Sn2S3 (C2/m); r2SCAN+rVV10; heat of formation: -0.52 eV/atom; vs measured: Sn2S3 (Pnma): formation enthalpy = -254.5 kJ/mol (powder, 298 K, Knudsen effusion mass loss)
Ga2AlCu3S6 (C2/m, no. 12); DFT (r2SCAN); heat of formation: -0.62 eV/atom
N2Se3O2 (C2/c); r2SCAN+D3(BJ); heat of formation: 0.25 eV/atom
Ga3In4P3As4 (R3m, no. 160); DFT-LDA (remark: doubtful: it includes the strain energy of another functional's geometry); heat of formation: -0.23 eV/atom
ordered PtI0.5Br1.5 (P1, no. 1); r2SCAN+SOC (remark: doubtful: it includes the strain energy of another functional's geometry); heat of formation: -0.38 eV/atom
ordered Ta3Al0.5Ga0.5 (Pm-3, no. 200); DFT (PBEsol); heat of formation: -0.11 eV/atom
Al4MoTi3 (C2/m, no. 12); DFT (PBEsol); heat of formation: -0.37 eV/atom
AlB3P2As2 (Cmm2); DFT (r2SCAN); heat of formation: -0.14 eV/atom
ZrNI (P4/nmm, no. 129); r2SCAN+D3(BJ); heat of formation: -1.72 eV/atom
Rb2Cs2OBr2 (I4/mmm, no. 139); r2SCAN+D3(BJ)-ATM; heat of formation: -1.75 eV/atom
InYSe2 (R3m, no. 160); AM05 (remark: doubtful: it includes the strain energy of another functional's geometry); heat of formation: -1.25 eV/atom
ordered Cd0.2Hg0.8S0.2Se0.2Te0.6 (Cm, no. 8); r2SCAN+D3(BJ)-ATM; heat of formation: -0.29 eV/atom